DFT results

## YZrTaO6 in P42nm
PBEsol results
bulk modulus: 200 GPa

## Tl$_{4}$O$_{4}$ClFI$_{2}$ in #42
r2SCAN+D3(BJ) results
mean distance from F to its 2 nearest neighbours: 2.278 Å

## Co$_{2}$Sn$_{3}$Pb in #42
PET-OMat-S (machine-learned potential) results
volume: 19.3 Å³ per atom

## TiPtS$_{4}$ in #164, in the unit cell of TiPtSe$_{4}$
rVV10 results
remark: without LO-TO splitting
top optical phonon: 301 cm⁻¹

## Ge$_{4}$Se$_{3}$Te in #65
PBEsol results
energy of formation: -0.19 eV per atom

## Ta2Ru3VN6 in P-6m2
PBEsol+DMFT results
largest lasting moment of a d shell in the paramagnet: 0.239 μB
largest instantaneous moment of a d shell: 1.690 μB
mass enhancement of the quasiparticles: 1.169

## Na2AgCuTe2 in P-6m2
PBEsol results
lowest optical phonon at the zone centre (negative if imaginary): -35.82 cm⁻¹

## LiYSe2 in P-3m1
PBEsol on HSE06 bands + spin-orbit coupling results
electron mobility at 300 K (mean over directions): 30.65 cm²/(V s)
electron mobility at 300 K (in the basal plane): 37.46 cm²/(V s)
electron mobility at 300 K (along c): 17.05 cm²/(V s)
hole mobility at 300 K (mean over directions): 36.43 cm²/(V s)
hole mobility at 300 K (in the basal plane): 49.52 cm²/(V s)
hole mobility at 300 K (along c): 10.26 cm²/(V s)

## Pb$_{5}$Se$_{4}$Te in #166
LAK results
calculated smallest direct gap: 1.045 eV

## Hf$_{2}$Ti$_{2}$CN in #6
PET-OMat-S (machine-learned potential) results
energy of formation: -0.97 eV per atom

## LiZnBO3 in P-1
PBEsol results
volume: 9.9 Å³ per atom

## ScInS3 in P21/m, +1.5% uniaxial strain along [010], other dimensions held
r2SCAN+D3(BJ) results
lowest optical phonon at the zone centre (negative if imaginary): 28.15 cm⁻¹

## AuPt in #59
HSE12s results
density of states within about 0.2 eV of the Fermi level: 0.564 states/eV per atom
mean Fermi velocity: 5.450 10⁵ m/s

## Mn$_{2}$Fe$_{2}$PdNi in #10
PBEsol results
remark: doubtful
net moment: 0.02 μB per atom

## SnTi$_{2}$S$_{6}$ in #12
revTPSS results
remark: doubtful: it includes the strain energy of another functional's geometry
energy of formation: -1.01 eV per atom

## Co$_{2}$RuSi$_{2}$ in #139, under biaxial strain of +1% in the (001) plane
r2SCAN results
lowest optical phonon at the zone centre (negative if imaginary): -66.63 cm⁻¹

## SiGe$_{5}$P$_{8}$ in #9
PBEsol results
volume: 20.8 Å³ per atom

## Mo3Ge2Si4 in C222
HSE06 results
volume: 13.7 Å³ per atom

## CrGa2S4 in P-3m1, -0.75% biaxial strain in the (0001) plane
PBEsol+DMFT results
largest lasting moment of a d shell in the paramagnet: 3.869 μB
largest instantaneous moment of a d shell: 3.996 μB

## Ba2SiTe4 in P21/m
SCAN+rVV10 results
volume: 37.3 Å³ per atom

## Zr$_{3}$O in #182
r2SCAN results
remark: doubtful: the k-mesh, or the interpolation on it, may be too coarse
resistivity at 300 K: 120.8 μΩ cm

## CaNbNO$_{2}$ in #99
DD-RSH-CAM results
calculated band gap: 4.14 eV
experiment: CaNbNO2 (perovskite, Pnma): band gap = 2.0 eV

## ScGaAl2N4 in P3m1
PBEsol results
energy of formation: -1.29 eV per atom

## Na4H2O2BrCl in Pm, -1% uniaxial strain along [010]
r2SCAN results
volume: 15.8 Å³ per atom

## In2TlAl2Sb5 in Imm2
SCAN+rVV10 results
volume: 32.4 Å³ per atom

## Fe3O4 in Fd-3m, at 5 GPa
r2SCAN results
remark: doubtful
volume: 10.5 Å³ per atom
experiment: Fe3O4 (Fd-3m) at ambient pressure: volume = 10.56 Å³/atom (diffraction)

## GeC$_{2}$N$_{4}$ in #224
HSE06 results
volume: 22.9 Å³ per atom

## AlIn3NP3 in Cm, +3.6% shear strain between [100] and [010]
optPBE-vdW results
remark: without LO-TO splitting
top optical phonon: 633 cm⁻¹

## AuAgCl$_{6}$ in #148, -1.5% (0001) biaxial strain, out-of-plane dimension fixed
LDA results
energy relative to the unstrained cell: 3.040 meV/atom
mean in-plane stress, positive in tension: -1.656 GPa

## AgAl$_{4}$ in #166, uniaxial strain ε = -2% along [11-20]
HSE06 results
lowest optical phonon at the zone centre (negative if imaginary): 70.17 cm⁻¹

## PtPd$_{2}$Cd in #65
WC results
density of states within about 0.4 eV of the Fermi level: 0.848 states/eV per atom

## NaLa2InTe4 in P2/m
HSE06 results
density: 5.283 g/cm³
mean distance to the nearest neighbour: 3.272 Å
lattice constant a: 8.016 Å
lattice constant b: 4.630 Å
lattice constant c: 8.289 Å
β of the conventional cell: 108.9 °